First-principles data

With HSE12s, we obtain for YSiGe [No. 191] (4 + 4 superlattice) a theoretical energy gap of 0.0 eV. With TPSS, we obtain for ZrPdPtSi<sub>2</sub> [No. 119] a theoretical energy gap of 0.0 eV. With r2SCAN meta-GGA, we obtain for BaAu<sub>2</sub>Al<sub>2</sub> [No. 129] a theoretical energy gap of 0.0 eV. With r2SCAN meta-GGA, we obtain for Ni<sub>4</sub>In<sub>3</sub>Sn<sub>3</sub> [No. 10] (1 + 1 superlattice) a theoretical energy gap of 0.0 eV. With HSE06 hybrid DFT, we obtain for Sc2ZrO [P63/mmc] a theoretical energy gap of 0.0 eV. Calculations on HgAsP [R3m] with HSE06 hybrid DFT (remark: doubtful) yield a theoretical energy gap of 0.5 eV. With HSE06 hybrid DFT, we obtain for θ-TaN [P-6m2] a theoretical energy gap of 0.0 eV. In experiments on TaN (ε, hexagonal B35), the band gap is 0 eV (a metal, no gap). Calculations on ScNiZn [No. 74] with MGGAC yield a theoretical energy gap of 0.0 eV. Calculations on Sr<sub>3</sub>MgSe<sub>2</sub>S<sub>2</sub> [No. 99] (4 + 4 superlattice) with SCAN+rVV10 yield a theoretical energy gap of 2.4 eV. Calculations on CdZnS<sub>2</sub> [No. 160] with HSE06@PBE yield a theoretical energy gap of 2.3 eV. Calculations on HfZr2Rh3 [Immm] with DFT (PBEsol) yield a theoretical energy gap of 0.0 eV. With WC, we obtain for SrFeO<sub>2</sub> [No. 63] a theoretical energy gap of 0.0 eV. With HSE06 hybrid DFT, we obtain for AuAlSn [No. 59] (2 + 2 superlattice) a theoretical energy gap of 0.0 eV. Calculations on Sb3TeS [P2/c] (2 + 2 superlattice) with SCAN yield a theoretical energy gap of 0.0 eV. Calculations on a 2D sheet of Ag<sub>2</sub>BrI (two layers, turned 180°, I over Br) with rev-vdW-DF2 yield a theoretical energy gap of 1.1 eV. With HSE06 hybrid DFT, we obtain for cubic antiperovskite Ca<sub>3</sub>GeO [No. 221] a theoretical energy gap of 0.6 eV. When Ca3GeO (Imma) is measured, the band gap is 0.8 eV (powder, diffuse reflectance).